r2SCAN run on monoclinic BaGe3Sr (C2/c), Bi_Ge (site 2 of 3), on 1 of 18 sublattice sites finished: unit-cell parameter a = 4.892 Å, unit-cell parameter b = 28.78 Å, c lattice constant = 4.200 Å, average bond length at the dopant site (3 nearest neighbors) = 2.905 Å, per-atom volume change ΔV/V0 = 3.154 %
r2SCAN run on monoclinic strontium dialuminate (C2/c), Hf_Sr, on 1 of 4 sublattice sites finished: unit-cell parameter a = 13.10 Å, unit-cell parameter b = 9.084 Å, c lattice constant = 5.454 Å, per-atom volume change ΔV/V0 = -1.191 %
r2SCAN run on monoclinic Al3Ga4InN8 (Pm) finished: unit-cell parameter a = 5.552 Å, unit-cell parameter b = 3.191 Å, c lattice constant = 10.37 Å
PBEsol run on monoclinic gadolinium(III) oxide finished: unit-cell parameter a = 13.99 Å, unit-cell parameter b = 3.541 Å, c lattice constant = 8.689 Å; vs lab value: a = 14.06, b = 3.572, c = 8.75 Å (powder X-ray diffraction, on the paper's own axes)
r2SCAN run on cubic Cu2In (Fd-3m) finished: unit-cell parameter a = 7.055 Å
PBEsol run on rhombohedral GeHfO3 (R3m), Hf-site vanadium, on 1 of 9 sublattice sites finished: unit-cell parameter a = 5.726 Å, c lattice constant = 7.228 Å, average bond length at the dopant site (6 nearest neighbors) = 1.974 Å, per-atom volume change ΔV/V0 = -1.925 %
r²SCAN+D3(BJ) run on monoclinic HfSSe3Ta (Pm) finished: unit-cell parameter a = 6.162 Å, unit-cell parameter b = 3.568 Å, c lattice constant = 6.204 Å, ρ = 7.650 g/cm^3, avg. NN distance rNN = 2.546 Å, β angle of the conventional unit cell = 90.06 degrees
r2SCAN run on Zr2InN (P63/mmc), W substituting for Zr, 25% W finished: unit-cell parameter a = 3.287 Å, c lattice constant = 14.36 Å, average bond length at the dopant site (3 nearest neighbors) = 2.121 Å, per-atom volume change ΔV/V0 = -3.891 %
HSE06 run on triclinic AlHLiO5P (P-1), Pb_Al (site 1 of 2), on 1 of 4 sublattice sites finished: unit-cell parameter a = 5.225 Å, unit-cell parameter b = 5.287 Å, c lattice constant = 7.254 Å, average bond length at the dopant site (6 nearest neighbors) = 2.278 Å, per-atom volume change ΔV/V0 = 9.777 %
r2SCAN run on BaRuIn3 (Pm-3m) finished: unit-cell parameter a = 5.185 Å
r2SCAN run on tetragonal AgBiF4 (I41md) finished: unit-cell parameter a = 7.660 Å, c lattice constant = 7.487 Å
r²SCAN+D3(BJ) run on NbSe5 (Cmcm) finished: unit-cell parameter a = 3.518 Å, unit-cell parameter b = 13.53 Å, c lattice constant = 12.49 Å, ρ = 5.449 g/cm^3, avg. NN distance rNN = 2.510 Å, mean interlayer spacing ⟨d⟩ = 6.766 Å
r2SCAN run on Co2Cu5 (R-3m), Ga substituting for Co, 12.5% Ga finished: unit-cell parameter a = 2.518 Å, c lattice constant = 43.46 Å, average bond length at the dopant site (12 nearest neighbors) = 2.529 Å, per-atom volume change ΔV/V0 = 1.139 %
r²SCAN+rVV10 run on trigonal GeSb2Sc2Te7 (P-3m1) finished: unit-cell parameter a = 4.202 Å, c lattice constant = 24.18 Å
r2SCAN run on Mo5RuAl2 (P-4m2), Cd substituting for Al, 1 in 8 finished: unit-cell parameter a = 4.928 Å, c lattice constant = 4.956 Å, average bond length at the dopant site (12 nearest neighbors) = 2.808 Å, per-atom volume change ΔV/V0 = 0.911 %
r2SCAN run on hexagonal close-packed nickel, Re_Ni, on 1 of 36 sublattice sites finished: unit-cell parameter a = 2.455 Å, c lattice constant = 4.078 Å, average bond length at the dopant site (12 nearest neighbors) = 2.481 Å, per-atom volume change ΔV/V0 = 1.109 %
r2SCAN run on orthorhombic BaGa2Ni (Cmcm), Cu_Ni, on 1 of 8 sublattice sites finished: unit-cell parameter a = 4.095 Å, unit-cell parameter b = 12.11 Å, c lattice constant = 7.112 Å, average bond length at the dopant site (6 nearest neighbors) = 2.523 Å, per-atom volume change ΔV/V0 = 0.550 %
r2SCAN run on zinc monoxide, Pt_Zn, on 1 of 18 sublattice sites finished: unit-cell parameter a = 3.224 Å, c lattice constant = 5.305 Å, average bond length at the dopant site (4 nearest neighbors) = 2.170 Å, per-atom volume change ΔV/V0 = 1.088 %
r2SCAN run on Co2Pt2Ni3 (R3m), Ag substituting for Ni (site 2 of 3), 16.7% Ag finished: unit-cell parameter a = 2.639 Å, c lattice constant = 44.43 Å, average bond length at the dopant site (12 nearest neighbors) = 2.748 Å, per-atom volume change ΔV/V0 = 3.698 %
r2SCAN run on rhombohedral BiInTe2 (R3m), Hg_In, on 1 of 7 sublattice sites finished: unit-cell parameter a = 4.437 Å, c lattice constant = 24.61 Å, average bond length at the dopant site (6 nearest neighbors) = 3.427 Å, per-atom volume change ΔV/V0 = -1.911 %
r2SCAN run on tetragonal Cu2HgS4Sn (I-42m) finished: unit-cell parameter a = 5.591 Å, c lattice constant = 10.91 Å; vs lab value: a = 5.58 Å (tetragonal)
r2SCAN run on Mg2Rh (I4/mcm), Cd substituting for Mg, 1 in 16 finished: unit-cell parameter a = 6.156 Å, c lattice constant = 5.861 Å, average bond length at the dopant site (4 nearest neighbors) = 2.714 Å, per-atom volume change ΔV/V0 = 0.663 %
r2SCAN run on cubic In2Pd (Fm-3m) finished: unit-cell parameter a = 6.394 Å, ρ = 8.538 g/cm^3, avg. NN distance rNN = 2.769 Å, shortest interatomic distance = 2.769 Å
r2SCAN run on C40 chromium disilicide, Be_Si, on 1 of 18 sublattice sites finished: unit-cell parameter a = 4.374 Å, c lattice constant = 6.247 Å, average bond length at the dopant site (10 nearest neighbors) = 2.454 Å, per-atom volume change ΔV/V0 = -0.717 %
r2SCAN run on Ni12Sn3Sb (P4/mmm), Mn substituting for Ni (site 2 of 5), 4.17% Mn finished: unit-cell parameter a = 3.711 Å, c lattice constant = 14.72 Å, average bond length at the dopant site (12 nearest neighbors) = 2.627 Å, per-atom volume change ΔV/V0 = 1.020 %
r2SCAN run on rhombohedral Nb3Pt2V3 (R32) finished: unit-cell parameter a = 7.049 Å, c lattice constant = 8.669 Å, ρ = 10.97 g/cm^3, avg. NN distance rNN = 2.557 Å, shortest interatomic distance = 2.496 Å
r2SCAN run on triclinic Al2As4Ga3P (P1), S_As (site 4 of 4), on 1 of 12 sublattice sites finished: unit-cell parameter a = 3.967 Å, unit-cell parameter b = 5.635 Å, c lattice constant = 10.54 Å, average bond length at the dopant site (4 nearest neighbors) = 2.473 Å, per-atom volume change ΔV/V0 = -0.057 %
r2SCAN run on baddeleyite-type hafnium dioxide finished: unit-cell parameter a = 5.114 Å, unit-cell parameter b = 5.182 Å, c lattice constant = 5.295 Å; vs lab value: a = 5.117, b = 5.175, c = 5.291 Å (on the paper's own axes)
r2SCAN run on monoclinic Al7GeTi4 (C2), two solute atoms far from each other finished: unit-cell parameter a = 5.566 Å, unit-cell parameter b = 24.23 Å, c lattice constant = 5.568 Å, closest separation of the Ge atom pair = 4.806 Å
HSE06 run on monoclinic zinc diarsenide finished: unit-cell parameter a = 9.313 Å, unit-cell parameter b = 7.746 Å, c lattice constant = 8.060 Å, ρ = 5.037 g/cm^3, avg. NN distance rNN = 2.433 Å, β angle of the conventional unit cell = 102.5 degrees; vs lab value: a = 9.287, b = 7.691, c = 8.01 Å (X-ray diffraction, on the paper's own axes), density 4.94 g/cm³ (monoclinic)
r2SCAN run on tetragonal Nb4Ru5Ta (P4/m) finished: unit-cell parameter a = 7.206 Å, c lattice constant = 3.051 Å, ρ = 11.09 g/cm^3, avg. NN distance rNN = 2.683 Å, shortest interatomic distance = 2.664 Å
r2SCAN run on trigonal Fe2Hf3In3 (P31m), Cd_In, on 1 of 9 sublattice sites finished: unit-cell parameter a = 7.253 Å, c lattice constant = 3.227 Å, average bond length at the dopant site (12 nearest neighbors) = 3.036 Å, per-atom volume change ΔV/V0 = -0.224 %